BaSrHf2O6 (space group Imm2) by r2SCAN meta-GGA -> a-axis length 5.855 Å, unit-cell parameter b 8.244 Å, c 5.864 Å
hafnium sulfide (HfS$_2$) (space group I$\bar{4}$2d, tetragonal), (110)-oriented surface, 7.8 Å thick film by PBE0@PBE (remark: doubtful: the cells may differ in a second way, such as a distortion that only some of them made, so their differences needn't come from the stated change) -> calculated min. direct gap 3.601 eV
SrGeTeS$_6$ (space group P312, trigonal), (11$\bar{2}$0)-oriented surface, 12.7 Å thick film by HSEsol (remark: doubtful: the cells may differ in a second way, such as a distortion that only some of them made, so their differences needn't come from the stated change) -> calculated E$_{gap}$ 2.4 eV
anhydrite (CaSO$_4$) (space group Cmcm, orthorhombic), Y$_{Ca}$, 1 out of 8 by HSE06 hybrid DFT -> calculated maximum bandgap in the neighbourhood of the Fermi energy 6.958 eV, calculated E$_{LUMO}$ − E$_{HOMO}$ 1.012 eV, total spin magnetic moment of the cell 1 μ_B, maximum atom-resolved spin moment 0.394 μ_B
BP (space group P63/mmc), sheet, 1 layer by r2SCAN meta-GGA -> CBM depth below vacuum 4.2 eV
niobium tungsten sulfide (NbW$_2$S$_6$) (space group Cm, monoclinic) by rVV10 -> volume 19 Å^3/atom
TiMoS2Te2 (space group P3m1) by DFT-LDA -> density of states N(E) averaged over approximately E$_F$ ± 0.4 eV 0.446 states/eV per atom
PtAg3 (space group Pm-3m), (111) surface, 9.3 Å film by DFT (PBEsol) -> average nearest-neighbor distance 2.797 Å, z$_{max}$ − z$_{min}$ of the slab's atomic positions 6.997 Å, minimum distance between any two atoms 2.769 Å
lanthanum silver oxide (LaAgO$_2$) (space group P6$_3$/mmc, hexagonal), neutral La$_{Ag}$, 32-atom cell, chemical potentials of the pure elements by DFT (PBEsol) (remark: doubtful: it includes the strain energy of another functional's geometry) -> ΔE$_f$ -1.8 eV
Zn2AsBr (space group R3m) by PET-OMAD-S+D3(BJ) (machine-learned potential) -> G$_{Hill}$ 16.27 GPa, Hill Young's modulus E$_H$ 43.04 GPa, C$_{11}$ 97.09 GPa, C$_{12}$ 52.90 GPa, C$_{13}$ 12.59 GPa, C$_{33}$ 50.84 GPa
rutile VO$_2$ (space group P4$_2$/mnm, tetragonal), W$_{V}$, 1 out of 8 by LAK -> density of states N(E) averaged over approximately E$_F$ ± 0.4 eV 0.301 states/eV per atom, DOS spin polarization near E$_F$ 99.79 %, total spin magnetic moment of the cell 9 μ_B, maximum atom-resolved spin moment 1.429 μ_B
ZrSiC$_2$ (space group P6$_3$mc, hexagonal), (11$\bar{2}$0)-oriented surface, 8.2 Å thick film by DFT (PBEsol) (remark: doubtful: the cells may differ in a second way, such as a distortion that only some of them made, so their differences needn't come from the stated change) -> average nearest-neighbor distance 1.925 Å, minimum distance between any two atoms 1.781 Å
Ni$_3$Sn intermetallic (space group Pmmn, orthorhombic), (100)-oriented surface, 6.3 Å thick film by r2SCAN meta-GGA (remark: doubtful) -> density of states N(E) averaged over approximately E$_F$ ± 0.2 eV 1.113 states/eV per atom
zinc-blende AlP (space group F-43m), (110) surface, 5.8 Å film by PBEsol+D3(BJ) -> ionization energy 5.8 eV
Al$_{12}$As$_9$SbP$_2$ (space group Pm, monoclinic) by DFT (PBE) -> a-axis length 7.014 Å, unit-cell parameter b 8.112 Å, c 9.922 Å
Li$_4$TeSeO$_8$ (space group Amm2, orthorhombic) by SevenNet-0 (machine-learned potential) -> formation energy from the elements -1.4 eV atom⁻¹
CoNiSi4 (space group C2/m) by DFT (PBE) (remark: doubtful: it includes the strain energy of another functional's geometry) -> formation energy from the elements -0.4 eV atom⁻¹
NbZr2TiSi4 (space group Pm) by PET-OMAD-S (machine-learned potential) -> G$_{Hill}$ 92.99 GPa, Hill Young's modulus E$_H$ 230.6 GPa, ω$_{max}$(Γ) of the simulation cell 418.7 1/cm
SnSiO$_4$ (space group I4$_1$/amd, tetragonal), (110)-oriented surface, 9.3 Å thick film by HSE06@PBE -> calculated min. direct gap 3.388 eV
β-Si$_3$N$_4$ by MACE-MPA-0+D3(BJ) (machine-learned potential) -> formation energy from the elements -1.3 eV atom⁻¹ [observed: formation enthalpy = -828 kJ/mol, or -1.226 eV/atom (powder, 298.15 K, fluorine combustion calorimetry)]
scandium magnesium sulfide (Sc$_2$MgS$_4$) (space group Fd$\bar{3}$m, cubic) by DFT (PBE) -> calculated E$_{gap}$ 1.5 eV [observed: band gap = 3.0 eV (powder, 300 K, optical)]
barium cadmium oxide (BaCdO$_2$) (space group P4/mmm, tetragonal) by DFT (PBEsol) (remark: doubtful) -> density of states N(E) averaged over approximately E$_F$ ± 0.4 eV 0.127 states/eV per atom
lithium iron arsenide (LiFeAs) (space group P4/nmm, tetragonal), (100)-oriented surface, 5.7 Å thick film by DFT (PBE) -> net magnetic moment μ 0.6 μB per atom
titanium hafnium vanadium oxide (Ti$_2$HfVO$_8$) (space group Pm, monoclinic) by DFT (PBE) -> mean V–neighbor distance (5 nearest neighbors) 1.878 Å, mean Hf–neighbor distance (5 nearest neighbors) 2.018 Å